Computed values

Calculations on MoN3Ta2 (P-62m, hexagonal) with DFT (PBEsol) yield a volume of 11.0 Å³/atom.

Calculations on ordered CdTe0.5Se0.5 (Cm, monoclinic) with bond-order (force field) yield an energy of mixing from CdSe and CdTe in the P63mc structure of 11.22 meV/atom.

Calculations on fcc Ca (-3% biaxial strain in the (001) plane) with DFT (PBEsol) (remark: doubtful) yield an electron-phonon coupling constant λ of 0.156.

With DFT (PBEsol), we obtain for MgS3Zn2 (I-4m2, tetragonal) a lattice constant a of 3.849 Å, a lattice constant c of 16.44 Å, a density of 3.425 g/cm³ and a mean distance to the nearest neighbour of 2.348 Å.

With DFT (PBEsol), we obtain for PbFCl-type BaClF (at 6 GPa) a bulk modulus of 76 GPa. Experimentally, BaClF (P4/nmm) at ambient pressure has a bulk modulus of 44 GPa (single crystal, 298 K, ultrasonic pulse echo and Brillouin scattering).

With DFT (PBEsol), we obtain for Ag2Ga3 (P-3m1) a density of states within about 0.2 eV of the Fermi level of 0.369 states/eV per atom, an elastic constant C11 of 84.21 GPa, an elastic constant C12 of 82.01 GPa, an elastic constant C13 of 66.38 GPa, an elastic constant C33 of 90.31 GPa and an elastic constant C44 of -1.00 GPa.

With DFT (PBEsol), we obtain for PtCu (P-6m2) a resistivity times mean free path, ρλ (along c) of 12.33 10⁻¹⁶ Ω m².

Calculations on C2MoTaV (R3m, rhombohedral) with DFT (PBEsol) (remark: without LO-TO splitting) yield a highest zone-center phonon of 676 cm-1.